Computed values

When NbV4Ir in F-43m, No. 216 is calculated with PET-OMat-S (machine-learned potential), the volume is 14 Å³ per atom. We ran PET-MAD-S 1.6 (machine-learned potential) on AuAl in P2_1/m, No. 11 (remark: doubtful: it relaxed to a cell whose proportions differ from the given one's by over 8%) and found that its volume is 17 Å³ per atom. We ran PET-OMat-S (machine-learned potential) on La9Co2Sn3 in P-3m1, No. 164 and found that its volume is 31 Å³ per atom. We ran PET-OMAD-S (machine-learned potential) on Y3PSb2 in P-3m1 (+0.75% biaxial strain in the (0001) plane) and found that its volume is 26 Å³ per atom. We ran PBEsol on Rh3NiAl6 in Amm2 (at 8 GPa) and found that its volume is 13 Å³ per atom. When MnBr3 in R-3, No. 148 (spins ferromagnetic) is calculated with r2SCAN+rVV10, the volume is 27 Å³ per atom. When Hf4C3 in R-3m, No. 166 is calculated with SevenNet-l3i5 (machine-learned potential), the volume is 14 Å³ per atom. When Sn4Si3 in R3m, No. 160 is calculated with PET-OMat-S (machine-learned potential), the volume is 29 Å³ per atom. When TiSn2Pt2S10 in P3m1, No. 156 is calculated with r2SCAN+rVV10, the volume is 21 Å³ per atom. We ran HISS on Ti2V2C3N in R-3m, No. 166 and found that its volume is 9 Å³ per atom. When Pb3SnSeTe2S in C2, No. 5 is calculated with r2SCAN, the volume is 31 Å³ per atom. We ran PET-MAD-S 1.6 (machine-learned potential) on LaGaPBi in C2221 and found that its volume is 26 Å³ per atom. When Mg4RuAg3 in P4/mmm is calculated with BEEF-vdW, the volume is 18 Å³ per atom. When Mg2LaZnP3 in P63/mmc is calculated with PET-OMAD-S+D3(BJ) (machine-learned potential), the volume is 21 Å³ per atom. When Rb2LiCrI6 in P-3m1, No. 164 (-2.25% biaxial strain in the (0001) plane) is calculated with MACE-MPA-0 (machine-learned potential), the volume is 39 Å³ per atom. We ran MACE-MPA-0 (machine-learned potential) on BiSbSe3 in P2_1/m, No. 11 and found that its volume is 32 Å³ per atom. We ran PBEsol on TiTa3B4 in Pmm2, No. 25 (+2.4% uniaxial strain along [001]) and found that its volume is 11 Å³ per atom. When Hf3TaS2Te5Se in Pm, No. 6 (-1.5% biaxial strain in the (010) plane) is calculated with rVV10, the volume is 27 Å³ per atom. When NbAu in P4/mmm, No. 123 is calculated with LDA, the volume is 17 Å³ per atom. When NbNiSi3 in Cmmm, No. 65 (-0.8% uniaxial strain along [001]) is calculated with HISS, the volume is 14 Å³ per atom. We ran HSE06 on VSe in P63/mmc (-1% biaxial strain in the (0001) plane) (remark: not the ground state) and found that its volume is 19 Å³ per atom. When unstrained VSe (P63/mmc) is measured, the volume is 16.59 Å³/atom (diffraction). When wolframite InNbO4 (-2% biaxial strain in the (001) plane) is calculated with PET-MAD-S 1.6 (machine-learned potential), the volume is 12 Å³ per atom. Measurements on unstrained InNbO4 (P2/c) find a volume of 11.96 Å³/atom (diffraction). We ran WC on Nb4W in I4/m, No. 87 and found that its volume is 17 Å³ per atom. When Ba2IrO6 in Fm-3m (+1.5% biaxial strain in the (110) plane) is calculated with r2SCAN, the volume is 15 Å³ per atom. When Pb4Sn3S6Se in Cm, No. 8 (-1% uniaxial strain along [010]) is calculated with HSE06, the volume is 26 Å³ per atom. When Hf3V2O10 in R-3m, No. 166 is calculated with PET-OMat-S (machine-learned potential), the volume is 10 Å³ per atom. When cristobalite-type PNO in I2_12_12_1, No. 24 is calculated with SevenNet-l3i5 (machine-learned potential), the volume is 13 Å³ per atom. We ran r2SCAN on Mg3Zn3S2Se4 in P3m1, No. 156 (at 4 GPa) and found that its volume is 22 Å³ per atom. When TaO2 in Fmm2, No. 42 is calculated with r2SCAN+D3(BJ), the volume is 13 Å³ per atom. In the lab, TaO2 (I41/a) shows a volume of 11.31 Å³/atom (diffraction). When Rb3AsS4 in I-43m, No. 217 is calculated with r2SCAN, the volume is 32 Å³ per atom. When CsNa2As in Pmmn, No. 59 is calculated with AM05, the volume is 34 Å³ per atom. When C4H3BrN2 in P2_1/c, No. 14 (at 3 GPa) is calculated with HSE06+D3(BJ), the volume is 10 Å³ per atom. When C4H3BrN2 (P21/c) at ambient pressure is measured, the volume is 12.61 Å³/atom (193 K, diffraction).